We ran HSE12s on the (010) face of aluminum oxide Al2O3 in P21/c (thickness t = 12.0 Å) and found that its E_vac − E_VBM is 8.7 eV.

When the (100) face of gallium oxide Ga2O3 in Pbcn (thickness t = 14.7 Å) is calculated with HISS, the electron affinity is 3.0 eV. In experiments on Ga2O3 (C2/m), the electron affinity is 4 eV (single crystal, (100) face, photoemission spectroscopy).

We ran r2SCAN on a substitutional aluminum impurity at the zinc site in lanthanum indium zinc telluride LaInZnTe3 in Cmcm (1-in-6 replacement) and found that its length of lattice vector a is 4.499 Å, its b-axis length is 15.13 Å, its c lattice constant is 12.15 Å, its average bond length at the dopant site (4 nearest neighbors) is 2.673 Å and its ΔV_atom/V_atom is 0.360 %.

When a neutral vacant oxygen site (site 3 of 5) in bismuth niobium oxide Bi3NbO7 in C2221 (44-atom supercell) is calculated with HSE06, the calculated HOMO-LUMO energy gap ΔE_HL is 1.343 eV.

When a substitutional chromium impurity at the titanium site in titanium nitride TiN (1-in-16 replacement) is calculated with HSE06, the substitution energy is 2.4 eV.

We ran PBEsol on intermetallic V7Co6(10-11) surface in R-3m (thickness t = 4.0 Å) and found that its E_surf is 3.3 J m-2.

When a (110) slab of B4 C1 O4 (about 12 Å thick, orientation given in the ordered crystal's axes, with sulfur in place of the outermost oxygen) is calculated with HSE06, the calculated minimum direct band gap is 3.590 eV.

When a neutral vacant gold site (14-fold site) in intermetallic CaPd2Au10 in P-1 (26-atom supercell) is calculated with PBEsol, the DOS within ~0.4 eV of E_F is 0.354 states/eV per atom.

We ran PBEsol on Zr3Pt2AuAl3 in P-62m and found that its atomic volume is 18 Å³ per atom.

When intermetallic CaMgGa3(100) surface in I-4m2 (thickness t = 8.5 Å) is calculated with LDA, the vacuum work function is 3.9 eV.

When a substitutional selenium impurity at the antimony site (site 1 of 4) in Al6 As1 N1 Sb4 in C2 (1-in-16 replacement) is calculated with PBEsol, the DOS within ~0.4 eV of E_F is 0.123 states/eV per atom.

When a substitutional indium impurity at the palladium site (site 4 of 4) in intermetallic Y2ZrPd9 in P4/mmm (1-in-18 replacement) is calculated with SevenNet-0 (machine-learned potential), the substitution energy is 0.7 eV.

When a substitutional nickel impurity at the copper site (site 4 of 5) in intermetallic CoCu7 in P2/m (1-in-28 replacement) is calculated with PET-OMat-S (machine-learned potential), the substitution energy is -0.1 eV.

We ran PBEsol on intermetallic Pt3Au2Cu4 in C2/m and found that its DOS within ~0.2 eV of E_F is 0.422 states/eV per atom.

We ran LDA on a substitutional phosphorus impurity at the nitrogen site (next to 3 Mg, 1 Ti and 2 Zr) in ordered MgZr0.5Ti0.5N2 in P2/m (1-in-16 replacement) (remark: doubtful: it includes the strain energy of another functional's geometry) and found that its substitution energy is 4.1 eV.

We ran WC on the (11-20) surface of HgZn4SeTe4 in R3m (8.6 Å film) and found that its calculated band gap is 1.6 eV.

We ran HSE06 on C3 S2 Ti6 in C2/m and found that its DOS within ~0.4 eV of E_F is 0.361 states/eV per atom.

When the (11-20) surface of SrTiO3 in R-3 (10.7 Å film) is calculated with HISS, the calculated minimum direct band gap is 6.032 eV. Experiment gives bulk SrTiO3 (Pm-3m) a smallest direct gap of 3.85 eV (spectroscopic ellipsometry at room temperature).

We ran WC on Y2Si3Ge3 in C2/m (remark: doubtful: it includes the strain energy of another functional's geometry) and found that its formation energy is -0.5 eV per atom.

When a neutral As-on-Al antisite (site 2 of 3) in Ga2Al3P4As in Imm2 (30-atom cell, from the pure elements) is calculated with PBEsol, the defect formation enthalpy ΔH_f is 2.4 eV.

When intermetallic MnNi3Ga2(11-20) surface in P-3m1 (thickness t = 8.1 Å) is calculated with r2SCAN, the vacuum work function is 4.8 eV.

When a (110) slab of intermetallic HfAuAg (thickness ≈ 8 Å, Cd substituted for the outermost Ag) is calculated with LDA, the vacuum work function is 4.5 eV.

We ran LDA on ordered InP0.25As0.75(010) surface in Cm (thickness t = 8.5 Å) and found that its E_vac − E_VBM is 5.1 eV.

When a neutral S-on-Se antisite in ReSSe in I-4m2 (24-atom cell, from the pure elements) is calculated with HSE06 (remark: doubtful: it includes the strain energy of another functional's geometry), the defect formation enthalpy ΔH_f is 0.1 eV.